Computed values

crystal, space group, case, experiment, method, remark, result
L11 CoPt, -, -, CoPt (P4/mmm): volume 13.34 Å³/atom (diffraction), vdW-DF-C09, -, cell volume per atom 13.2 Å3/atom
Mo2Se3Te, P-3m1, -, -, PBE+D3(BJ), -, E_form -0.56 eV/atom
C2GeSnTa2, No. 156, -, -, DFT (LDA), -, cell volume per atom 16.4 Å3/atom
Hf2ZrGeO8, P-4m2, -, -, DFT-PBE, -, hole effective mass (harmonic mean over directions) 1.341 m0
Mo2O8Zr, -, "2D form, +2% equibiaxial in-plane strain", -, DFT (LDA), doubtful, hole effective mass (harmonic mean over directions) 5.545 m0
Ag2CoF7Mn, No. 74, -, -, PBE+U, -, a 7.445 Å; b 10.61 Å; length of lattice vector c 7.878 Å
Ir, -, -, "Ir (Fm-3m): product of resistivity and mean free path 3.8 10⁻¹⁶ Ω m² (film, 295 K, by Fuchs' model, Fuchs-Sondheimer fit of resistivity against thickness)", DFT-PBE, -, mean density of states in a window of roughly ±0.2 eV centred on EF 0.948 states/eV per atom; average vF 7.665 10⁵ m/s; free-carrier plasma energy averaged over all directions 10.46 eV; orientationally averaged ρλ figure of merit 3.728 10⁻¹⁶ Ω m²
CuAu-ordered GaInSb2, -, -, -, r²SCAN+rVV10+SOC, -, lowest zone-center optical phonon frequency (negative if imaginary) 44.99 cm⁻¹
Al2LaO6Y, No. 155, "biaxially strained by +1.5% in the (10-10) plane, cell otherwise fixed", -, PBE0@PBE, "doubtful: the cells may differ in a second way, such as a distortion that only some of them made, so their differences needn't come from the stated change", calculated Eg (direct) 6.947 eV
GaInS2, No. 187, -, -, PBE+D3(BJ), -, cell volume per atom 23.9 Å3/atom
AsGa4N2P, No. 156, uniaxial strain ∥ [0001]: +1.5%, -, DFT-PBE, -, a 3.585 Å; length of lattice vector c 12.10 Å; ρ 5.091 g/cm³; average distance from each atom to its closest neighbor 2.139 Å; shortest N–neighbor distance in the first coordination shell 1.987 Å; longest N bond length in the first coordination shell 2.143 Å
MnHgVO4, Cmcm, -, -, PBE+U, -, E_form -1.76 eV/atom
V, No. 229, external pressure of 10 GPa, "V (Im-3m) at ambient pressure: volume 13.83 Å³/atom (298 K, diffraction)", DFT-PBE, -, cell volume per atom 12.8 Å3/atom
ZrNbMo2Si4, Pmmm, -, -, DFT (LDA), -, mean density of states in a window of roughly ±0.2 eV centred on EF 0.575 states/eV per atom
Co6NiPt, No. 187, -, -, DFT-PBEsol, -, a 5.031 Å; length of lattice vector c 4.031 Å; ρ 11.42 g/cm³; average distance from each atom to its closest neighbor 2.447 Å
InScSe2Te, -, 2D form, -, hybrid DFT (HSE06), doubtful, ionization energy 5.33 eV
BiCsO2, No. 15, at the lattice parameters of RbBiO2, -, PBEsol0, -, calculated Eg (direct) 3.888 eV
CoHfSi4, No. 38, -, -, PET-OMat-S (machine-learned potential), without LO-TO splitting, highest-frequency Γ mode without LO–TO splitting 412 cm⁻¹
Pb5STe4, No. 139, -, -, PET-OMAD-S (machine-learned potential), without LO-TO splitting, highest-frequency Γ mode without LO–TO splitting 184 cm⁻¹
AlGaN2, No. 156, under biaxial strain of +3% in the (0001) plane, -, DFT (r2SCAN), -, calculated bandgap energy 2.91 eV
CFKO3Sr, No. 187, "ε = +1.5% along [0001], all other strain components zero", -, DFT-PBEsol, -, energy difference ΔE with respect to the unstrained lattice 0.848 meV/atom; σ_uniaxial (tensile > 0) 1.476 GPa
V2CO, R-3m, +1% biaxial strain in the (0001) plane, -, MACE-MPA-0 (machine-learned potential), -, cell volume per atom 10.9 Å3/atom
SSeSn, No. 9, uniaxial strain ∥ [010]: -0.8%, -, DFT (r2SCAN), -, longest Se bond length in the first coordination shell 2.542 Å; average transverse strain 0.164 %
wurtzite HgSe, -, -, -, Stillinger-Weber (force field), -, lowest zone-center optical phonon frequency (negative if imaginary) 45.46 cm⁻¹
wurtzite GaN, P63mc, +2.4% uniaxial strain along [1-100], unstrained GaN (P63mc): volume 11.52 Å³/atom (diffraction), PET-OMAD-S (machine-learned potential), -, cell volume per atom 11.5 Å3/atom
Au, -, -, volume 16.96 Å³/atom (diffraction), DFT-PBEsol, -, cell volume per atom 17.0 Å3/atom
TiVC, P3m1, -, -, PET-OMat-S (machine-learned potential), without LO-TO splitting, highest-frequency Γ mode without LO–TO splitting 626 cm⁻¹
1T-PtSe2, -, external pressure of 0.5 GPa, -, DFT (r2SCAN), -, mean density of states in a window of roughly ±0.2 eV centred on EF 0.195 states/eV per atom
MoPtSe4, Cmmm, -, -, DFT-PBE, -, ρ 7.513 g/cm³; average distance from each atom to its closest neighbor 2.519 Å; a 8.212 Å; b 8.302 Å; length of lattice vector c 3.936 Å; mean distance between the platinum site and the 6 closest atoms 2.543 Å
CaH2O2, P-3m1, +1.5% biaxial strain in the (0001) plane, -, hybrid DFT (HSE06), -, calculated bandgap energy 5.81 eV
NiMo, P-6m2, -, -, DFT-PBEsol, doubtful: the cell is unstable against strain in DFT, C11 270.4 GPa; C12 319.4 GPa; C13 151.4 GPa; C33 433.7 GPa; C44 96.91 GPa
In2TeS, R-3m, -, -, DFT-PBEsol, -, mean density of states in a window of roughly ±0.2 eV centred on EF 0.486 states/eV per atom; average vF 7.297 10⁵ m/s